| Compound | Space group | Method | Remark | Volume [Å³ per atom] | observed |
|---|---|---|---|---|---|
| zinc-blende SiGe | - | optB88-vdW | - | 22.1 | - |
| Sb4S3Se3 | P21/m | r2SCAN+D3(BJ) | - | 26.1 | - |
| PdPtPb8 | C222 | EAM (force field) | - | 29.0 | - |
| PdRuSi (palladium ruthenium silicide) | P-62m | DFT-PBEsol | - | 13.8 | - |
| GaAl intermetallic | Aem2 | PET-MAD-S 1.6 (machine-learned potential) | - | 19.4 | - |
| α-quartz GeO2 | - | rigid-ion Morse (force field) | - | 16.6 | volume 13.53 Å³/atom (diffraction) |
| Sn3GeSi2N8 | Pm | DFT-PBE | - | 13.7 | - |
| CsRb6Na5O12 (cesium rubidium sodium oxide) | Pmm2 | DFT-PBEsol | - | 18.7 | - |
| Rb2Pb2Cl3IBr2 | Pmm2 | DFT (r2SCAN) | - | 40.4 | - |
| SnSi3Ge4 | Fmm2 | DFT-PBE | - | 23.8 | - |
| HfWN2 (hafnium tungsten nitride) | P-6 | PET-MAD-S 1.6 (machine-learned potential) | - | 11.6 | - |
| Na3In2CoO6 (sodium indium cobalt oxide) | C2/m | PET-OMat-S (machine-learned potential) | - | 11.9 | - |
| In2AlAsN2 | Cm | DFT-PBE | - | 17.5 | - |
| In3Al3SbP2As3 | P31m | r2SCAN+D3(BJ) | - | 25.3 | - |
| SnGeSi2O8 | Pm | DFT (r2SCAN) | - | 9.2 | - |
| In4AlP3As2 | R3m | DFT (LDA) | - | 24.8 | - |
| HfNbCN | P4/mmm | DFT (r2SCAN) | - | 11.5 | - |
| Ni3Sn4 | C2/m | SevenNet-l3i5 (machine-learned potential) | - | 18.2 | volume 17.86 Å³/atom (diffraction) |
| CaCrO4 | I41/amd | DFT (r2SCAN) | - | 13.6 | volume 13.89 Å³/atom (diffraction) |
| HfZrO4 (hafnium zirconium oxide) | I41/a | SevenNet-l3i5 (machine-learned potential) | - | 11.5 | - |
| Ca2PbO4 (calcium lead oxide) | Pbam | DFT-PBE | - | 14.3 | volume 13.73 Å³/atom (diffraction) |
| Ba2SnRuO6 | P4/mmm | DFT-PBE | doubtful | 14.2 | - |
| Fe4Co6MnPdNi4 | Fmmm | MACE-MPA-0 (machine-learned potential) | - | 11.7 | - |
| CdBiS2Br | C2/m | DFT (r2SCAN) | - | 25.4 | volume 24.94 Å³/atom (293 K, diffraction) |